Calculated properties

At the DFT-r2SCAN level, cubic perovskite CdRbF3 (remark: without LO-TO splitting) shows a highest optical phonon frequency at Γ of 421 1/cm.

According to DFT-PBEsol, PtRh5B6 (space group R32) (+1% biaxial strain in the (0001) plane, other dimensions held) has an average nearest-neighbor distance of 2.091 angstrom, a minimum distance from Rh to its nearest neighbors of 2.199 angstrom and a longest Rh bond length in the first coordination shell of 2.237 angstrom.

When CaF2 (Fm-3m) is measured, the formation enthalpy is -1215 kJ/mol (298.15 K). According to PBE+D3(BJ), CaF2 (space group P4_2/mnm) has a ΔH_f of -4.19 eV per atom.

According to DFT-r2SCAN, Pb2Ni3S2 (space group R-3m) (-1.5% biaxial strain in the (0001) plane) has an out-of-plane strain normal to (0001) of 1.483 %.

At the DFT-PBE level, VRuBa2O6 (space group P4/mmm) (+2% uniaxial strain along [110]) shows an average DOS within approximately ±0.2 eV of the Fermi level of 0.336 states/eV per atom, a largest on-site spin moment of 0.985 μ_B, a strain energy E_s of 3.727 meV atom⁻¹ and a tension-positive uniaxial stress of 4.705 GPa.

Experiment gives BPO4 (I-4) a volume of 10.38 Å³/atom (diffraction). According to DFT-r2SCAN, cristobalite-type BPO4 (space group I-4) has an atomic volume of 10.5 Å^3/atom.

According to DFT-PBE, SnCdAgIr (space group P2_1) has an atomic volume of 19.3 Å^3/atom.

Experimentally, CrAgSe2 (R3m) has an ordered moment of 2.7 μB (for Cr, neutron diffraction). At the DFT (LDA) level, CrAgSe2 (space group R3m) (spins alternating (0001) planes) shows a largest on-site spin moment of 3.085 μ_B.

At the SevenNet-l3i5 (machine-learned potential) level, HfGeO4 (space group P-4m2) (on the lattice of HfTiO4) shows a min. optical phonon freq. at Γ (imag. as negative) of -130.4 1/cm.

At the DFT (LDA) level, LiNa5Se6 (space group P-62m) (+1.6% uniaxial strain along [001], other dimensions held) shows an average DOS within approximately ±0.4 eV of the Fermi level of 0.309 states/eV per atom.

At the HSE06@PBE level, a free-standing 2D crystal of Sb4S3SeTe2 (+2.4% uniaxial strain in its plane, at right angles to a shortest lattice vector, other dimensions held) (remark: doubtful) shows a valence band maximum below the vacuum level of 5.40 eV.

According to DFT-PBE, alpha-NaOH (+1.8% shear strain between [100] and [010]) has a conduction-band effective mass of 0.49 m_0.

At the DFT (LDA) level, CrBr2 (space group C2/m) (at 1.5 GPa) (remark: not the ground state; doubtful: it relaxed to a cell whose proportions differ from the given one's by over 8%) shows a largest on-site spin moment of 4.008 μ_B.

At the DFT-PBEsol level, TiHfSr2O6 (space group P4/mmm) shows an atomic volume of 12.8 Å^3/atom.

In the lab, unstrained GaP0.4As0.6 (alloy, F-43m) shows a band gap of 1.91 eV (300 K). According to vdW-DF-C09, ordered GaP0.4As0.6 (space group I-4m2) (+1% uniaxial strain along [100]) has a calculated bandgap energy of 0.54 eV.

According to rSCAN, Cu3AsP2Cl2 (space group Fmm2) (at 6 GPa) has a calculated bandgap energy of 0.00 eV.